Calculated properties

At the DFT (r2SCAN) level, nickel hopping between interstitial positions in zinc blende GaSb (neutral) shows a three-dimensional diffusion barrier of 0.46 eV.

According to DFT (r2SCAN), a tetragonal WMgSr₂O₆(101) slab in I4/m, No. 87 (terminated by a half-occupied layer of Mg over O) has a calculated surface electronic gap of 3.45 eV.

At the DFT (r2SCAN) level, a pyrite-type RuS₂(100) slab in Pa3̄, No. 205 (terminated by S over Ru) shows a surface relaxation Δz of the outer S atoms (relative to the slab center, outward positive) of -0.04 Å.

At the r²SCAN+rVV10 level, the (101) surface of Y5AgTe4 in I4/m (ending in Y over Te and Y and, on the other side, ending in Te over Y) shows a mean surface energy γ of 1.03 J m-2 and a mean tensile surface stress averaged over in-plane directions of 0.3 N/m.

According to PBE0, a pair made of an arsenic atom occupying a silicon lattice site and a carbon atom occupying an oxygen lattice site in α-quartz SiO₂ (remark: As_Si–C_O(-3) has rearranged away from the named sites; the host may rearrange around As_Si–C_O(-3); As_Si–C_O(-3) may not be converged; As_Si–C_O can rearrange into a lower defect) has a pairing energy for (As_Si–C_O)³⁻ formed from As_Si⁻ + C_O²⁻ (isolated defects minus complex) of -0.71 eV.

According to r²SCAN+U, a monoclinic Zr₂MnNaF₁₁(100) slab in C2/m, No. 12 (terminated by a half-occupied layer of F over F) has a surface energy of 0.34 J m-2.

At the r²SCAN+rVV10 with HSE06 band edges level, Na vacancy in KNaTe in Pnma (remark: further charges may be stable) shows a ZPL energy for electron capture by the 0 charge state of 2.16 eV, a reorganisation energy λ for electron capture by a centre of charge 0 of 0.40 eV, an avg. phonon energy (e⁻ capture at q = 0) of 17 meV, a Huang–Rhys factor (lower bound) for electron capture in the 0 charge state of 23.9, a classical barrier for electron capture by multiphonon emission at a center of charge 0 of 1.91 eV and an emission maximum assuming radiative electron capture by a center of charge 0 of 1.76 eV.

According to DFT (r2SCAN), Zn2SeS in P-4m2 has a calculated minimum vertical gap between the valence and conduction bands of 2.16 eV.

According to r²SCAN with HSE06 band edges, a carbon atom occupying an oxygen lattice site in celestine (SrSO₄) (Wyckoff site 4c, atomic coordinates 0.41, 0.25, 0.91) has a ZPL energy for electron capture by the -1 charge state of 3.06 eV, a reorganisation energy λ for electron capture by a centre of charge -1 of 1.33 eV, an avg. phonon energy (e⁻ capture at q = -1) of 75 meV, a Huang–Rhys factor (lower bound) for electron capture in the -1 charge state of 17.8, a classical barrier for electron capture by multiphonon emission at a center of charge -1 of 0.56 eV and an emission maximum assuming radiative electron capture by a center of charge -1 of 1.73 eV.

At the DFT (r2SCAN) level, monoclinic Ga₂Ba₄O₇ in P2₁/c, No. 14 shows a cell volume per atom of 17.5 Å^3/atom. Measurements on it find a volume of 17.47 Å³/atom (diffraction).

According to hybrid DFT (HSE06), a tellurium vacancy defect in monoclinic GaLaTe₂ in P2₁/m, No. 11 (2e (0.72, 0.25, 0.93)) (remark: further charges may be stable) has a transition level ε(3-/2-) measured from the VBM of 1.25 eV and a transition level ε(3-/2-) measured down from the CBM of 0.28 eV.

According to r²SCAN with HSE06 band edges, an arsenic vacancy defect in orthorhombic CdSiAsP in I2₁2₁2₁, No. 24 (at the chemical potential limit most favorable to the defect) (remark: further charges may be stable) has a midgap formation energy of 2.19 eV.

According to DFT (r2SCAN), a chemically disordered alloy of Ag₀.₃₇₅Cu₀.₆₂₅AlS₂ in I4̄2d, No. 122 has a cell volume per atom of 19.4 Å^3/atom.

According to hybrid DFT (HSE06), a triclinic V₆Fe₄Mg₃O₂₄(010) slab in P1̄, No. 2 (terminated by O (out of FeO₃) over FeO₂ (out of FeO₃) and V, from the bulk band edges) has a valence band maximum below the vacuum level of 8.49 eV.

According to r²SCAN+rVV10, a chemically disordered alloy of Bi₂Te₂Se₀.₁₃₃S₀.₈₆₇ in R3̄m, No. 166 has a mixing enthalpy of 0.9 meV per atom, a regular-solution interaction parameter of 0.038 eV per shared site, a crystallographic density Dx of 7.38 g/cc and an excess volume relative to Vegard's law of -0.1 %.

According to r²SCAN with HSE06 band edges, an oxygen atom occupying a phosphorus lattice site in beta-RuP₄ (2i site at (0.27, 0.43, 0.45), under the growth conditions most favorable for the defect) has a midgap formation energy of 2.24 eV.